Ni3ZnAl2 in P4/mmm; HISS; computed band gap Eg: 0.0 eV
Hf3S4Te2 in P3m1, Ta substituting for Hf (site 2 of 3), 1 in 12; rev-vdW-DF2; near-Fermi-level density of states (DOS, window half-width ≈ 0.4 eV): 0.289 states/eV per atom
Bi4Sc2Ba3 (010) surface in C2/m, 7.4 Å thick film; DFT (PBEsol); work function: 3.5 eV
ZB indium arsenide, B incorporated on the In sublattice (B_{In}), 3.7% B doping; HSE06 hybrid DFT; computed max. energy gap near EF: 0.506 eV; computed electronic gap between occupied and empty levels: 0.506 eV; vs experiment: undoped InAs (F-43m): band gap = 0.36 eV
RuRh4 in R-3m, (10-11) surface, 6.9 Å film; OFR2; work function: 4.8 eV
Sn3RhLa (100) surface in I4mm, 4.7 Å thick film; PET-MAD-S 1.6 (machine-learned potential); E_surf: 0.8 J/m^2
θ-TaN in P-6m2, (11-20) surface, 5.9 Å film; r2SCAN meta-GGA; average nearest-neighbor distance: 2.111 Å; distance between the top and bottom atomic planes of the slab: 4.198 Å; minimum nearest-neighbour distance: 2.052 Å
RhV7 in I4/mmm, Mo incorporated on the vanadium sublattice (Mo_{V}) (next to 1 Rh and 13 V), 1 out of 28; r2SCAN meta-GGA; substitutional energy: -0.1 eV